We ran r²SCAN on CsNaZn2P2 (space group P-3m1) and found that its hole mass (harmonic mean over directions) is 0.234 m_e.
When strontium disilicide (SrSi2) (space group P63/mmc) is calculated with r2SCAN-L, the volume is 23.1 Å³/atom. Experiment gives SrSi2 (P4332) a volume of 23.04 Å³/atom (diffraction).
We ran HSE12+SOC on Hf2S (space group P-3m1) and found that its computed band gap is 0.00 eV.
We ran EV93 on YLiO2 (space group R-3m) and found that its hole mass (harmonic mean over directions) is 1.452 m_e and its median energy of the optical transitions is 9.039 eV.
When InCuMgTe3 (space group Cm) is calculated with GW (G₀W₀@HSE06), the computed band gap is 1.49 eV.
When Ca2Pd4SiGeAs2 (space group Amm2) is calculated with vdW-DF-cx, the density of states within about 0.2 eV of the Fermi level is 0.440 states/eV per atom.
When ordered GeS0.5Se1.5 (space group C2) is calculated with r²SCAN, the electron effective mass is 0.85 m_e.
We ran DD-RSH-CAM on Hg3K3Rb3Te2Se (space group Imm2) and found that its computed band gap is 2.79 eV.
When AgScSe2 (space group P-3m1) (at p = 2 GPa) is calculated with PET-OMAD-S (machine-learned potential), the mean lattice thermal conductivity at 300 K is 1.284 W/(m K), the lattice thermal conductivity across the c axis at 300 K is 1.402 W/(m K), the lattice thermal conductivity along the c axis at 300 K is 1.047 W/(m K) and the mean lattice thermal conductivity at 300 K with a single isotope of each element is 1.287 W/(m K).
When GeSe2O6 (space group P21/c) is calculated with PBEsol, the formation energy is -1.13 eV/atom.
When Sr2Zn2In2Cd3Ga (space group C2) is calculated with PBEsol, the density of states within about 0.2 eV of the Fermi level is 0.433 states/eV per atom.
When ordered Mg0.4Cd0.6S0.6Se0.4 (space group R3m) (-3% equibiaxial strain in (0001)) is calculated with r2SCAN+rVV10, the computed band gap is 1.25 eV.
When Hf2ZrTiN4 (space group P3m1) is calculated with HSE06, the density of states within about 0.2 eV of the Fermi level is 0.258 states/eV per atom.
We ran r²SCAN on AlPOTe3 (space group P1) and found that its highest zone-centre vibration of the computed cell is 927.5 cm⁻¹.
We ran r²SCAN on Pd3CdMgSi (space group R3m) (remark: without LO-TO splitting) and found that its highest zone-center phonon is 352 cm-1.
We ran PBEsol on MnCrCaP2 (space group I-4m2) (-1.5% equibiaxial strain in (100)) and found that its lattice constant c is 9.910 Å, its density is 4.813 g/cm³, its mean distance to the nearest neighbour is 2.402 Å, its shortest distance from Ca to its first shell of neighbours is 2.971 Å, its longest distance from Ca to its first shell of neighbours is 3.158 Å and its strain normal to the (100) plane is 1.045 %.
When PdMoNb (space group P4/nmm) (-2% equibiaxial strain in (001)) is calculated with PBEsol (remark: without LO-TO splitting), the highest zone-center phonon is 277 cm-1.
When GaW2C (space group R3m) (+1.2% equibiaxial strain in (0001)) is calculated with rMS-RPBEl, the volume is 13.2 Å³/atom.
When ordered Ga0.5Al0.5BP2 (space group Pm) is calculated with GAM (remark: doubtful), the electron effective mass is 0.36 m_e.
When HgLi2SiS3Se (space group Cm) is calculated with HSE06 (remark: without LO-TO splitting), the highest zone-center phonon is 530 cm-1.
When NbCsRb2S4 (space group I-42m) is calculated with SevenNet-0 (machine-learned potential) (remark: doubtful: it relaxed to a cell whose proportions differ from the given one's by over 8%; without LO-TO splitting), the highest zone-center phonon is 429 cm-1.
We ran HISS on Ir3Ti5 (space group P4/mmm) and found that its volume is 14.9 Å³/atom.
When Ge3Si2C3 (space group Fmm2) is calculated with LDA (remark: doubtful: it includes the strain energy of another functional's geometry), the formation energy is 0.33 eV/atom.
When magnesium selenate (MgSeO4) (space group Pmn21) is calculated with PBEsol, the volume is 11.8 Å³/atom.
We ran AM05 on cubic perovskite cesium calcium bromide (space group Pm-3m) (under uniaxial strain of +0.5% in the [001] direction) and found that its computed band gap is 4.46 eV.
We ran LDA on ordered Mg0.5Zn1.5OS (space group C2) and found that its computed band gap is 1.45 eV.
We ran MACE-MPA-0 (machine-learned potential) on Ni3Si (space group Pm-3m) (+2.25% shear strain between [110] and [001]) and found that its energy relative to the unstrained cell is 2.230 meV/atom and its shear stress is 2.947 GPa.
We ran SCAN on Al2Zn2Se5 (space group P-3m1) (remark: doubtful: it includes the strain energy of another functional's geometry) and found that its formation energy is -0.76 eV/atom.
We ran LDA on TlCaO6Cl (space group P312) and found that its volume is 12.3 Å³/atom.
We ran PBEsol on Cu2GeS3 (space group Imm2) (-2.25% uniaxial strain along [010], other dimensions held) and found that its lowest optical phonon at the zone centre (negative if imaginary) is 65.76 cm⁻¹.
When GaGeSb (space group P-3m1) is calculated with PBEsol, the volume is 26.8 Å³/atom.
When GeZr2O6 (space group Cm) (constrained to the HfZr2O6 lattice) is calculated with CAM-B3LYP, the computed smallest direct gap is 7.247 eV.